Calculated properties

PET-OMAD-S (machine-learned potential) gives La8Pt2Se2TeS3 in C2/m (-0.75% biaxial strain in the (100) plane) an energy relative to the unstrained structure of 1.622 meV per atom and an avg. in-plane stress (+ = tension) of -1.253 GPa.

TASK predicts that GeBi2Te4 in #166 (-1% biaxial strain in the (10-10) plane) has a direction-averaged hole mass m_h (harmonic mean) of 0.134 m_0.

HSE06 gives rhombohedral BiAlO3 an effective mass of electrons of 0.36 m_0.

PBEsol predicts that MgSiBi2 in P4/mmm has a mean atomic volume of 24.5 Å³/atom.

r2SCAN gives Y4CoCuS2 in #38 (+1.5% biaxial strain in the (001) plane) a lattice parameter a of 4.014 Å, a unit cell dimension b of 3.906 Å, a length of lattice vector c of 21.91 Å, a crystal density of 5.244 g/cc, an average nearest-neighbor distance of 2.682 Å and a shortest Cu–neighbor distance in the first coordination shell of 2.483 Å.

PET-MAD-S 1.6 (machine-learned potential) gives Pb3CdSe2Te2 in R-3m (-1.5% biaxial strain in the (11-20) plane) an energy relative to the unstrained structure of 2.403 meV per atom and an avg. in-plane stress (+ = tension) of -0.875 GPa.

AM05 predicts that InAl2N2As in P3m1 (on the lattice of GaAl2N2As) has a calculated bandgap of 0.00 eV.

MACE-MPA-0 (machine-learned potential) predicts that ScPt5Sb in P4/mmm has a c44 of 70.20 GPa, a Hill-averaged Poisson ratio of 0.341, a v_L (polycrystal) of 4.117 km s⁻¹, a transverse elastic wave velocity in the polycrystal of 2.024 km s⁻¹ and a θ_D from elastic constants of 259.7 K.

r2SCAN predicts that Zr3NbGa2C2 in #164 (P-3m1 order with 17% unlike pairs) has a density of states within about 0.4 eV of the Fermi energy of 0.337 states/eV per atom and a ΔE relative to the P3m1 configuration of -0.210 meV per atom.

In experiments on C6H6F8O6 (C2/c) at ambient pressure, the volume is 11.06 Å³/atom (293 K, diffraction). LDA predicts that C6H6F8O6 in #15 (at 1 GPa) has a mean atomic volume of 9.0 Å³/atom.

HSE06 predicts that Cu2Al9 in #14 has a calculated bandgap of 0.00 eV.

r2SCAN+rVV10 gives GaIn3As2Sb2 in Pm a formation energy per atom of -0.23 eV atom⁻¹.